| Formula | Space group | Case | Functional | Volume [Å³/atom] | expt. |
|---|---|---|---|---|---|
| monoclinic CuGaW2O8 | P2 | - | DFT (r2SCAN) | 10.7 | - |
| tetragonal aluminium tantalate | P-4m2 | - | DFT-PBE | 10.1 | AlTaO4 (C2/m): volume 11.73 Å³/atom (diffraction) |
| wurtzite GaSb | P63mc | - | DFT (r2SCAN) | 28.8 | - |
| tetragonal PbAlS2F | P4/mmm | - | PET-MAD-S 1.6 (machine-learned potential) | 17.6 | - |
| chalcopyrite AGS | I-42d | - | DFT (r2SCAN) | 21.5 | volume 21.15 Å³/atom (diffraction) |
| orthorhombic GeSiO4 | C2221 | uniaxial strain ε = +2% along [001] | DFT-PBEsol | 13.7 | - |
| cubic CsHgCl3 | Pm-3m | +0.75% uniaxial strain along [110] | MACE-MPA-0 (machine-learned potential) | 31.7 | unstrained CsHgCl3 (Pm-3m): volume 32.20 Å³/atom (diffraction) |
| wurtzite GaN | P63mc | - | PET-OMAD-S (machine-learned potential) | 11.4 | volume 11.52 Å³/atom (diffraction) |